Mo$_2$CoAl (#216) was studied in PW91, where its volume per atom equals 14.2 Å^3/atom.
Within CHGNet 0.3.0 (machine-learned potential), BiInGa2O6 (R3) is found to have a volume per atom of 12.4 Å^3/atom.
In$_2$GaAs$_3$ (#156) (+1.5% equibiaxial strain in (0001)) was studied in r2SCAN+D4, where its volume per atom equals 26.9 Å^3/atom.
Within PBE, CoAgAl6 (P-6m2) is found to have a volume per atom of 16.1 Å^3/atom.
antiperovskite Sc$_3$InN (#221) (+0.5% equibiaxial strain in (001)) was studied in PBE, where its volume per atom equals 18.0 Å^3/atom. In experiments on unstrained Sc3InN (Pm-3m), the volume is 17.60 Å³/atom (diffraction).
Within EAM (force field), β-Ti3Au (Pm-3n) (+2% biaxial strain in the (001) plane) is found to have a volume per atom of 18.9 Å^3/atom. Measurements on unstrained Ti3Au (Pm-3n) find a volume of 16.54 Å³/atom (diffraction).
rhombohedral CrCl3 (R-3) (-2.25% uniaxial strain along [11-20]) was studied in rVV10, where its volume per atom equals 22.0 Å^3/atom. In experiments on unstrained CrCl3 (P3212), the volume is 22.60 Å³/atom (diffraction).
IrCo$_3$Si$_4$ (#146) (-2% equibiaxial strain in (0001)) was studied in MACE-MPA-0 (machine-learned potential), where its volume per atom equals 11.2 Å^3/atom.